Crystal; Space group; System; experimental value; Method; Remark; Result
cubic Cd3Ge; No. 225; -; -; DFT-PBEsol; -; volume per atom 20.7 Å3/atom
cubic Ni2ZnGe; No. 225; -; -; DFT-r2SCAN; -; volume per atom 11.8 Å3/atom
rhombohedral PbSnCl4; No. 166; -; -; rev-vdW-DF2; -; volume per atom 30.0 Å3/atom
CuPt-ordered Ga2AsSb; No. 160; -1.5% axial strain in the [0001] direction; -; DFT-PBEsol; -; volume per atom 25.4 Å3/atom
tetragonal MnFeCo3Ni3; No. 115; (001) biaxial strain, ε = +2%; -; SevenNet-0 (machine-learned potential); -; volume per atom 11.1 Å3/atom
cubic MnPtAgGe; No. 216; -; -; DFT (LDA); -; theoretical band gap Eg 0.00 eV
trigonal CdMg2SeTe2; No. 156; -; -; DFT-PBEsol; -; "C13 28.01 GPa; C33 64.92 GPa; C44 11.83 GPa; Hill-averaged Poisson ratio 0.351; vL (polycrystal) 3.655 km/s; polycrystalline shear wave velocity 1.751 km/s"
trigonal HgZnS2; No. 156; -; -; TASK; -; theoretical band gap Eg 1.68 eV
Al2AsSb; P-4m2; on the lattice of Ga2AsSb; -; PBE+D3(BJ); without LO-TO splitting; highest optical phonon frequency at Γ 358 1/cm
rhombohedral LiScS2; No. 166; -3% equibiaxial strain in (0001), other strain components zero; -; DFT-PBE; -; "elastic strain energy 17.73 meV atom⁻¹; mean in-plane stress σ∥ (positive = tensile) -5.582 GPa"
BaCo2AsPO8; R3; -3% biaxial strain in the (0001) plane, other dimensions held; -; PET-OMat-S (machine-learned potential); -; "elastic strain energy 18.07 meV atom⁻¹; mean in-plane stress σ∥ (positive = tensile) -7.739 GPa"
hexagonal InGa3N4; No. 186; [1-100]–[0001] shear strain: +2.25%; -; DFT-PBEsol; -; "elastic strain energy 1.498 meV atom⁻¹; τ_shear 1.740 GPa"
monoclinic Si5GeN8; No. 6; (001) biaxial strain, ε = +1%; -; PET-OMat-S (machine-learned potential); -; volume per atom 11.1 Å3/atom
rock-salt AgCl; -; uniaxial ε_[110] = +1.5%, ε⊥ = 0; -; rSCAN; doubtful; hole effective mass (harmonic mean over directions) 0.690 m0
rhombohedral Y2Sc4InN7; No. 160; (11-20) biaxial strain, ε = +3%; -; PET-MAD-S 1.6 (machine-learned potential); -; "elastic strain energy 26.73 meV atom⁻¹; mean in-plane stress σ∥ (positive = tensile) 10.96 GPa"
orthorhombic WMoSe4; No. 59; +0.5% axial strain in the [010] direction; -; PBE+D3(BJ); -; wavenumber of the lowest-lying optical phonon at the Brillouin zone centre (negative if imaginary) 26.96 1/cm
orthorhombic Li2InN; No. 63; -; -; DFT-PBE; -; E_form -0.16 eV/atom
α-Nb2C; No. 62; +1.6% axial strain in the [010] direction; -; MACE-MPA-0 (machine-learned potential); -; "elastic strain energy 2.558 meV atom⁻¹; uniaxial normal stress (compression negative) 3.643 GPa"
monoclinic Nb2CrSe4; No. 12; -; volume = 19.17 Å³/atom (diffraction); GFN1-xTB (tight binding); -; volume per atom 17.1 Å3/atom
MgO2; R-3m; +3.6% shear strain between [1-100] and [0001]; MgO2 (Pa-3): optical gap = 4.41 eV (nanostructure, UV-Vis absorption); HSE06@PBE; -; theoretical direct gap Eg,dir 4.547 eV
hexagonal ZnIn2PbO6; No. 187; -; -; DFT-r2SCAN; -; volume per atom 13.2 Å3/atom
tetragonal Hf2Zr3O10; No. 139; (001) biaxial strain, ε = +3.6%; -; DFT-PBEsol; -; "hole effective mass (harmonic mean over directions) 0.697 m0; elastic strain energy 50.38 meV atom⁻¹; mean in-plane stress σ∥ (positive = tensile) 20.12 GPa"
tetragonal ZnGeSi2N4; No. 82; -3% axial strain in the [001] direction; -; MACE-MPA-0 (machine-learned potential); -; volume per atom 11.5 Å3/atom
C; -; isolated sheet; -; DFT-r2SCAN; doubtful; work function φ 4.27 eV